Cs2RbBiF6 (Fm-3m): theory against experiment

Lattice constant a
- calculated, r2SCAN meta-GGA: 9.81 Å
- calculated, HSE06 hybrid DFT: 9.897 Å
- calculated, GGA-PBE: 9.975 Å
- calculated, DFT-LDA: 9.552 Å
- measured: 9.72 Å (diffraction)

Volume
- calculated, GGA-PBE: 24.83 Å³/atom
- calculated, PBE0: 24.22 Å³/atom
- calculated, GGA-PBEsol: 23.4 Å³/atom
- calculated, HSE06 hybrid DFT: 24.23 Å³/atom
- calculated, PET-OMat-S (machine-learned potential): 24.76 Å³/atom
- calculated, AM05: 24.2 Å³/atom
- calculated, r2SCAN meta-GGA: 23.62 Å³/atom
- calculated, BLYP: 24.58 Å³/atom
- calculated, PET-OMAD-S (machine-learned potential): 23.38 Å³/atom
- calculated, DFT-LDA: 21.79 Å³/atom
- calculated, PET-MAD-S 1.6 (machine-learned potential): 23.55 Å³/atom
- calculated, SOGGA: 23.32 Å³/atom
- measured: 22.96 Å³/atom (diffraction)